formula; symmetry; case; measured; functional; remark; result
ordered NiGe0.5Si0.5; Pmn21; -; -; MACE-MPA-0 (machine-learned potential); -; volume per atom 12.8 Å3/atom
CdMnCl4; C2/m; two-dimensional structure, 2-layer; -; DFT (LDA); -; ionization potential (IP) 6.44 eV
InSb; I-4m2; -; InSb (F-43m): volume 34.12 Å³/atom (diffraction); PET-OMat-S (machine-learned potential); doubtful; volume per atom 36.5 Å3/atom
SrHBr; P4/nmm; Te replacing Br (Te_Br), 1-in-16 replacement; -; DFT-r2SCAN; -; "total spin magnetic moment of the cell 1 μB; largest atomic spin magnetic moment 0.473 μB"
MoWS2Se2; P3m1; N replacing Se (N_Se) (next to 3 Mo), 1-in-8 replacement; -; PBE+D3(BJ); -; "lattice parameter along the a axis 3.195 angstrom; c lattice constant 12.39 angstrom; mean dopant–neighbour distance over the 3 closest atoms 1.998 angstrom; relative change in volume per atom -1.666 %"
ordered Hf0.25Ti0.75O2; Pm; -; -; SevenNet-0 (machine-learned potential); -; volume per atom 18.1 Å3/atom
SiO2; P3121; neutral Si vacancy (V_Si), supercell size: 27 atoms; -; DFT (LDA); -; "average nearest-neighbor outward relaxation at the defect site -0.192 angstrom; maximum atomic displacement in the host lattice 0.696 angstrom"
MgSn2O3; P21/m; -; -; DFT-PBE; -; volume per atom 19.0 Å3/atom
ZrPtSi2; Pmn21; neutral Pt vacancy (V_Pt), pure-element reservoirs, 32-atom supercell; -; DFT-PBEsol; -; E_form 2.25 eV
(100)-oriented tetragonal LaOCl surface; -; slab thickness = 6.2 Å; -; HSE06@PBE; -; calculated Eg (direct) 5.809 eV
KY2AgO4; C2/m; -; -; DFT-PBE; doubtful: it includes the strain energy of another functional's geometry; E_form -2.43 eV/atom
TaNbP2; Cm; (010) surface, 5.0 Å film; -; DFT-PBEsol; -; γ_surf 3.02 J m⁻²
Nb2CAs MAX phase; -; neutral As self-interstitial (As_i), pure-element reservoirs, 32-atom supercell; -; vdW-DF-cx; doubtful: it includes the strain energy of another functional's geometry; E_form 6.30 eV
LuLaTe6; Amm2; -; -; PBE+D3(BJ); -; "lattice parameter along the a axis 4.317 angstrom; cell parameter along the b axis 4.314 angstrom; c lattice constant 25.53 angstrom; ρ_calc 7.540 g/cm^3; mean nearest-neighbor separation 3.107 angstrom; average interlayer spacing 12.77 angstrom"
Mg14ZnGa; Amm2; Ag replacing Mg (Ag_Mg) (site 7 of 7), 1-in-28 replacement; -; PET-OMat-S (machine-learned potential); -; substitution energy E_sub -0.40 eV
ordered W0.5Mo0.5N; P3m1; S replacing N (S_N) (site 3 of 4), 1-in-16 replacement; -; DFT-PBEsol; -; "lattice parameter along the a axis 2.858 angstrom; c lattice constant 11.50 angstrom; mean dopant–neighbour distance over the 6 closest atoms 2.290 angstrom; relative change in volume per atom 2.707 %"
Mg4SnSiO8; F-43m; -; -; DFT-PBEsol; doubtful; directionally averaged hole effective mass (harmonic mean) 3.393 m0
(11-20)-oriented ZrMoN2 surface; P-6m2; slab thickness = 4.5 Å; -; DFT-PBE; -; γ_surf 1.52 J m⁻²
(11-20)-oriented R8 Si surface; -; d_slab = 16.4 Å, hydrogen termination; -; DFT-PBEsol; -; surface energy referenced to the bulk and molecular H2 0.176 J m⁻²
hexagonal ReB2; P63/mmc; neutral B vacancy (V_B), supercell size: 54 atoms; -; DFT-r2SCAN; -; "average nearest-neighbor outward relaxation at the defect site -0.034 angstrom; maximum atomic displacement in the host lattice 0.044 angstrom"
TaW; P2/m; Nb replacing Ta (Nb_Ta) (next to 2 Ta and 6 W), 1-in-16 replacement; -; PET-OMat-S (machine-learned potential); -; substitution energy E_sub 0.09 eV
Ti3MoAl8; Imm2; -; -; DFT-PBEsol; -; E_form -0.37 eV/atom
HfTa2C3; P-3m1; -; -; DFT-PBEsol; -; bulk elastic modulus 315 GPa
V2Si3C5; P3m1; neutral antisite C on the Si sublattice (C_Si) (site 3 of 3), pure-element reservoirs, 40-atom supercell; -; optB86b-vdW; doubtful: it includes the strain energy of another functional's geometry; E_form 3.85 eV
KMo2AgC2; P-6m2; neutral Mo vacancy, 24-atom cell, from the pure elements; -; DFT-PBE; -; E_form 2.20 eV
Y3Sc2InN6; -; (010) slab, ~7 Å slab cut parallel to {110} of the tetragonal parent structure, with La occupying the outermost Y sites; -; DFT-PBEsol; -; electron affinity (EA) 1.65 eV
ordered Sn0.75Ge0.25O2; Pmmm; N replacing O (N_O) (site 3 of 4), 1-in-16 replacement; -; HSE06@PBE; -; "calculated largest gap near EF 2.605 eV; calculated E_LUMO − E_HOMO 2.605 eV; total spin magnetic moment of the cell 1 μB; largest atomic spin magnetic moment 0.303 μB"
(010)-oriented ordered GaAs0.5P0.5 surface; Cm; slab thickness = 5.9 Å; -; DFT-r2SCAN; doubtful: it includes the strain energy of another functional's geometry; γ_surf 0.77 J m⁻²
half-Heusler TiCoAs; F-43m; -; -; DFT-PBE; doubtful; "mean high-frequency relative permittivity 19.47; directionally averaged long-wavelength refractive index 4.413"
(110)-oriented ordered In0.5Al0.5N surface; I-42d; slab thickness = 4.9 Å; -; DFT (LDA); -; ionization potential (IP) 5.30 eV
PbZrBr6; P312; two-dimensional structure, layer number N = 1; -; rev-vdW-DF2; -; electron affinity (EA) 4.41 eV
PbSnSTe; R3m; -; -; DFT-PBEsol; -; volume per atom 28.1 Å3/atom